DFT results

At the DFT-r2SCAN level, cubic AlC2GaMn6 (Fm-3m, No. 225) (remark: doubtful: the k-mesh, or the interpolation on it, may be too coarse) shows an electronic DOS in a window of about ±0.4 eV centered on the Fermi energy of 0.495 states/eV per atom and a DOS spin polarization near E_F of -35.48 %.
According to DFT-PBE, hexagonal indium(III) nitride has a volume per atom of 16 Å^3/atom. Experiment gives InN (P63mc) a volume of 15.39 Å³/atom (diffraction).
At the HSE06@PBE level, a sheet of α-SnSe (Pnma) (1 layer) (remark: doubtful: the k-points may have missed a band edge, or a crossing of bands) shows an electron affinity (EA) of 3.1 eV. In experiments on SnSe (orthorhombic (GeS-type, Pnma)), the electron affinity is 4.03 eV ((100) face, photoemission plus optical absorption).
At the DFT-PBEsol level, tetragonal Al4CoNiRh2 (P4/mmm, No. 123) shows a ΔH_f of -0.8 eV per atom.
According to optB88-vdW, cubic Cr3Ge (Pm-3n, No. 223) has an electronic DOS in a window of about ±0.4 eV centered on the Fermi energy of 0.801 states/eV per atom.
At the DFT-r2SCAN level, Ge substituting for Bi in Rh2Bi (Fm-3m) (1 in 8) shows a substitutional energy of -1.3 eV.
According to DFT (LDA), a (010)-oriented surface of orthorhombic Si2TaTi (Cmmm, No. 65) (11.1 Å film) has an electronic DOS in a window of about ±0.2 eV centered on the Fermi energy of 0.595 states/eV per atom.
At the WC level, arsenic replacing tellurium (site 4 of 4) in a sheet of MoTe4W (12.5% As) shows an electronic DOS in a window of about ±0.4 eV centered on the Fermi energy of 0.346 states/eV per atom.
At the DFT-PBEsol level, a (110) film of Al2CoNi (about 8 Å thick, with Si for the outermost Al) shows a mean nearest-neighbour (NN) spacing of 2.391 Å, a vertical distance between the top and bottom atoms of 5.896 Å and a first-neighbor distance from a substitutional site to the film's host atoms of 2.369 Å.
At the PET-OMat-S (machine-learned potential) level, a neutral platinum monovacancy in MoPt2-type Pt2W (27-atom cell, Pt-rich) shows a formation energy E_f of 2.5 eV.
According to DFT-PBEsol, a (11-20)-oriented surface of trigonal Al2NP (P3m1, No. 156) (3.5 Å film) has an IP of 5.8 eV.
At the DFT-PBEsol level, a (010)-oriented surface of monoclinic C4HfNb2Ti (C2/m, No. 12) (6.3 Å film) shows a work function φ of 3.9 eV.
According to DFT-PBE, neutral molybdenum on the selenium site (site 3 of 7) in monoclinic MoSe7TeW3 (Cm, No. 8) (24-atom cell, from the pure elements) (remark: doubtful: it includes the strain energy of another functional's geometry) has a formation energy E_f of 4.9 eV.
According to PET-OMat-S (machine-learned potential), rhombohedral C2ScTa (R-3m, No. 166) (remark: without LO-TO splitting) has a highest phonon wavenumber at q = 0 (without LO–TO splitting) of 706 cm^-1.
According to DFT-r2SCAN, a (100)-oriented surface of orthorhombic Ge2NiPd (Pmn2_1, No. 31) (7.0 Å film) has a work function φ of 4.5 eV.
According to DFT-PBEsol, a (110) film of InTe (indium monotelluride) (about 11 Å thick) (remark: doubtful) has an electronic DOS in a window of about ±0.2 eV centered on the Fermi energy of 0.500 states/eV per atom.
According to DFT-PBE, a (11-20)-oriented surface of rhombohedral CuMn (R-3m, No. 166) (6.4 Å film) (remark: not the ground state) has a net magnetization of 1.9 Bohr magnetons per atom.
According to HSE06@PBE, a (110)-oriented surface of rock-salt lithium chloride (16.1 Å film) has a calculated minimum direct energy gap of 6.401 eV. As measured, bulk LiCl (NaCl structure, Fm-3m) has a band gap of 9.5 eV (approximate value).
At the MS2 level, a (110)-oriented surface of orthorhombic BC2N (P222_1, No. 17) (10.2 Å film) (remark: doubtful: it includes the strain energy of another functional's geometry) shows an E_surf of 3.4 J/m².
According to PBE+D3(BJ), tantalum replacing titanium in trigonal S3SeSnTi (P3m1, No. 156) (1 in 4) has a calculated energy of the lowest unoccupied state relative to the highest occupied state of 0.000 eV.
At the DFT-PBEsol level, a (111)-oriented surface of vacancy-ordered double perovskite cesium hexaiodostannate (6.7 Å film) shows an IP of 5.7 eV. In experiments on Cs2SnI6 (Fm-3m), the ionisation energy is 5.94 eV (powder, 300 K, UPS).
According to mBJ, a neutral antimony monovacancy in orthorhombic Al4As2PSb (Pmm2, No. 25) (32-atom cell) (remark: doubtful: the result may have an error that comes from the set-up or the analysis) has a maximum local spin moment of 0.049 μB.
At the DFT (LDA) level, rhombohedral AlNi2O6Sb (R3, No. 146) shows a calculated widest DOS gap near the Fermi level E_F of 0.568 eV and a calculated energy of the lowest unoccupied state relative to the highest occupied state of 0.568 eV.
At the mBJ level, rhombohedral NaBiTi2O6 (bismuth sodium titanate) (R3, No. 146) (remark: doubtful) shows an average electron effective mass of 1.85 m0.